According to r²SCAN+D3, KTP-type RbTiO(AsO$_4$) has a formation energy of -2.37 eV per atom.
At the revTPSS level, cubic perovskite CaTiO$_3$ shows a formation energy of -3.15 eV per atom. In the lab, CaTiO3 (α) shows a formation enthalpy of -1658.5 kJ/mol (298 K).
At the PBE0 level, B2 ScRh shows a formation energy of -1.27 eV per atom. As measured, it has a formation enthalpy of -0.979 eV/atom.
According to MACE-MPA-0 (a learned potential that was trained on PBE), at its own relaxed structure and not DFT's, half-Heusler HfPdSn has a formation energy of -0.71 eV per atom.
According to GGA-PBEsol, C15 ErPt$_2$ has a formation energy of -1.12 eV per atom. In experiments on ErPt2 (Fd-3m), the formation enthalpy is -323.3 kJ/mol (powder, direct synthesis calorimetry).
At the PBE0 level, BaTe4O9 [C2/c] shows a formation energy of -1.34 eV per atom.
According to PBE+D3, hexagonal TiB$_2$ has a formation energy of -1.14 eV per atom. In the lab, it shows a formation enthalpy of -72 kcal/mol (298 K).
According to vdW-DF2, Ti$_5$Ge$_3$ [P6$_3$/mcm] has a formation energy of -0.46 eV per atom. In the lab, Ti5Ge3 (P63/mcm) shows a formation enthalpy of -558 kJ/mol (give or take 0.052, by the third law with an estimated entropy, at 298 K, by Knudsen effusion mass spectrometry).
At the vdW-DF-cx level, CoCO3 [R-3c] shows a formation energy of -1.15 eV per atom. When it is measured, the formation enthalpy is -723 kJ/mol.
According to GGA-PBEsol, chalcopyrite CuGaSe$_2$ has a formation energy of -0.46 eV per atom. Experimentally, it has a formation enthalpy of -316.6 kJ/mol.
According to optB86b-vdW, chalcopyrite-type ZnSiP$_2$ has a formation energy of -0.33 eV per atom. Experiment gives it a formation enthalpy of -123.9 kJ/mol.
According to B3LYP, PbCuAsS3 [Pmn21] has a formation energy of -0.40 eV per atom.
According to r²SCAN, alpha-V$_2$O$_5$ [Pmmn] has a formation energy of -2.42 eV per atom. Measurements on it find a formation enthalpy of -1551 kJ/mol, or -2.296 eV/atom (powder, 298 K, standard enthalpy quoted from the CRC Handbook).
According to optB88-vdW, InSb$_2$Se$_4$Br [C2/m] has a formation energy of -0.42 eV per atom.
According to HSE, α-Na$_2$MoO$_4$ has a formation energy of -2.07 eV per atom. Experimentally, it has a formation enthalpy of -1468.1 kJ/mol, or -2.1737 eV/atom (298 K).
According to vdW-DF3-opt2, AlB2-type UB$_2$ has a formation energy of -0.61 eV per atom. In the lab, UB2 (P6/mmm) shows a formation enthalpy of -164.4 kJ/mol, or -0.5681 eV/atom (298.15 K, fluorine combustion calorimetry).